Calculated properties

[DFT (r2SCAN)] FeSi-type MnSi: largest atom-resolved magnetic moment = 2.19 μ_B, magnetization = 1.00 T, absolute value of the spin polarization at EF = 66 %, E(lowest non-FM order) − E(FM) = 59 meV per magnetic atom [measured: ordered moment 0.4 μB (cubic B20, for Mn, 0 K), saturation magnetisation 0.205 T (B20, bulk)]
[DFT (r2SCAN)] Ba4Mg in No. 139 (remark: the magnetic order is undecided): largest atom-resolved magnetic moment = 0.11 μ_B, magnetization = 0.00 T, absolute value of the spin polarization at EF = 38 %
[r2SCAN+U+rVV10] Cu2CoO4 in No. 227: largest atom-resolved magnetic moment = 2.27 μ_B, magnetization = 0.17 T, absolute value of the spin polarization at EF = 12 %, E(lowest non-FM order) − E(FM) = -110 meV per magnetic atom
[r2SCAN+rVV10] Ag8FeSb7S8 in No. 8 (remark: the magnetic order is undecided): largest atom-resolved magnetic moment = 2.84 μ_B, magnetization = 0.06 T, E(lowest non-FM order) − E(FM) = -1 meV per magnetic atom
[DFT (r2SCAN)] CoIrBe2 in Fm-3m: largest atom-resolved magnetic moment = 1.37 μ_B, magnetization = 0.00 T, absolute value of the spin polarization at EF = 0.00 %, E(lowest non-FM order) − E(FM) = -39 meV per magnetic atom
[hybrid DFT (HSE06)] VO2(B) (remark: the magnetic order is undecided): largest atom-resolved magnetic moment = 0.80 μ_B, magnetization = 0.00 T, E(lowest non-FM order) − E(FM) = -1 meV per magnetic atom
[DFT (r2SCAN)] ZnCo3Fe8O16 in No. 1: largest atom-resolved magnetic moment = 3.83 μ_B, magnetization = 0.76 T, E(lowest non-FM order) − E(FM) = -244 meV per magnetic atom
[DFT (r2SCAN)] Li2Ti2Sb2O in No. 139: largest atom-resolved magnetic moment = 0.52 μ_B, magnetization = 0.00 T, absolute value of the spin polarization at EF = 0.00 %, E(lowest non-FM order) − E(FM) = -30 meV per magnetic atom